First-principles data

We ran DFT (PBE) on a 2D sheet of HfSe2 (+0.8% uniaxial strain in its plane, at right angles to a shortest lattice vector) and found that its ionization energy is 5.75 eV. We ran DFT (PBEsol) on C3NTi4 [Pm-3m, #221] (+1.6% biaxial strain in the (001) plane) and found that its calculated VBM–CBM gap is 0.00 eV. We ran DFT (r2SCAN) on GeHfO8Si2 [Imm2, #44] (at 20 GPa) and found that its calculated VBM–CBM gap is 3.98 eV. We ran revPBE on CaMo6S8 [R-3, #148] (-0.8% uniaxial strain along [0001]) (remark: doubtful) and found that its near-Fermi-level density of states (DOS, window half-width ≈ 0.4 eV) is 0.457 states/eV per atom. When C2Sr-II (-1% uniaxial strain along [001]) is calculated with rSCAN, the electron effective mass is 0.51 m0. We ran GFN1-xTB (tight binding) on AlAsGa5P5 [Cm, #8] and found that its min. optical phonon freq. at Γ (imag. as negative) is 52.66 cm⁻¹. We ran LAK on PbCdS2 [P4/mmm] (on the lattice of PbCdSe2) and found that its near-Fermi-level density of states (DOS, window half-width ≈ 0.2 eV) is 0.068 states/eV per atom. When hexagonal close-packed Mo is calculated with WC, the near-Fermi-level density of states (DOS, window half-width ≈ 0.2 eV) is 1.283 states/eV per atom and the average Fermi velocity is 5.217 10⁵ m/s. When GeO8Si2Sn [Imm2, #44] (+1% biaxial strain in the (001) plane) is calculated with DFT (PBEsol), the electron effective mass is 0.30 m0. When NbO8Zr3 [Pmm2, #25] is calculated with DFT (PBEsol) (remark: doubtful), the near-Fermi-level density of states (DOS, window half-width ≈ 0.4 eV) is 0.302 states/eV per atom. When HfZrTi2Se8 [Pmm2] (+3.6% shear strain between [100] and [010]) is calculated with HSEsol, the calculated VBM–CBM gap is 0.45 eV. When GeO8SiSn2 [Cmm2, #35] (+1.5% biaxial strain in the (010) plane) is calculated with DFT (PBE), the V/N is 10.9 A^3/atom. When AlBaGe [P-6m2, #187] (+0.75% biaxial strain in the (0001) plane) is calculated with DFT (PBE) (remark: without LO-TO splitting), the highest optical phonon frequency at Γ is 317 cm⁻¹. When CaMg2Sb2 [P-3m1, #164] (on the lattice of CaMg2Bi2) is calculated with RPBE, the min. optical phonon freq. at Γ (imag. as negative) is 71.38 cm⁻¹. When LaBi2FeO6 [R3] (at 10 GPa) is calculated with DFT (r2SCAN) (remark: doubtful), the electron effective mass is 4.04 m0. We ran DFT (PBEsol) on wurtzite InN [P63mc] (-3% biaxial strain in the (10-10) plane) and found that its V/N is 15.0 A^3/atom. When unstrained InN (P63mc) is measured, the volume is 15.39 Å³/atom (diffraction). We ran PBE+D3(BJ) on HfSeTe [P2/m, #10] (+2.4% uniaxial strain along [100]) and found that its maximum distance from Te to its first-shell neighbors is 2.872 Å and its average transverse strain is -0.193 %. When AlGa3N4 [Cm, #8] (-1.5% uniaxial strain along [001]) is calculated with SevenNet-0 (machine-learned potential), the V/N is 11.4 A^3/atom. When GeO8Ti2Zr [P2, #3] (+1.5% uniaxial strain along [010]) is calculated with rigid-ion Morse (force field), the ΔE vs. the undeformed cell is 1.874 meV atom⁻¹ and the uniaxial normal stress (compression negative) is 3.371 GPa. We ran RPBE on C2SiSn [P3m1, #156] and found that its hole effective mass (harmonic mean over directions) is 0.454 m0. When a 2D sheet of Mo2O8Zr (+1% biaxial strain in its plane) is calculated with LAK, the ionization energy is 9.17 eV. We ran DFT (PBE) on Sn3CdO4 [C2/m] and found that its hole effective mass (harmonic mean over directions) is 1.300 m0. We ran PET-OMat-S (machine-learned potential) on CoPd2Si6 [Immm, #71] and found that its bulk modulus B0 is 135 GPa. We ran PET-OMAD-S (machine-learned potential) on InN2Sc [Pna2_1, #33] (+1.2% uniaxial strain along [100]) and found that its V/N is 14.8 A^3/atom. We ran GFN1-xTB (tight binding) on Mo3S6Se2W [Cm, #8] (at 6 GPa) and found that its hole effective mass (harmonic mean over directions) is 0.691 m0. When MgO3Zr [Cm, #8] (-3.6% biaxial strain in the (001) plane) is calculated with rigid-ion Morse (force field), the V/N is 11.7 A^3/atom. We ran r2SCAN+rVV10 on BaO2STi [P4/mmm, #123] (at 7.5 GPa) and found that its calculated VBM–CBM gap is 0.72 eV. We ran WC on Fe6NiPt [P4/mmm, #123] (+2% biaxial strain in the (001) plane) and found that its total magnetic moment per atom is 2.11 Bohr magnetons per atom. We ran DFT (PBE) on N3V2Zr [I4/mmm, #139] (on the lattice of ZrTi2N3) and found that its near-Fermi-level density of states (DOS, window half-width ≈ 0.2 eV) is 0.722 states/eV per atom. When rock-salt SbY [Fm-3m, #225] (on the lattice of YBi) is calculated with CHGNet 0.3.0 (machine-learned potential), the bulk modulus B0 is 34 GPa. In experiments on SbY (Fm-3m), the bulk modulus is 58 GPa (synchrotron powder X-ray diffraction under pressure). When BrClLi2 [P3m1, #156] (+2% biaxial strain in the (0001) plane) is calculated with DFT (r2SCAN), the min. optical phonon freq. at Γ (imag. as negative) is 65.63 cm⁻¹ and the orientationally averaged electronic relative permittivity εr,∞ is 2.514. We ran DFT (PBE) on HfNbO4 [Pmmn, #59] (+1.5% biaxial strain in the (001) plane) and found that its mean biaxial stress (tension positive) is 7.885 GPa.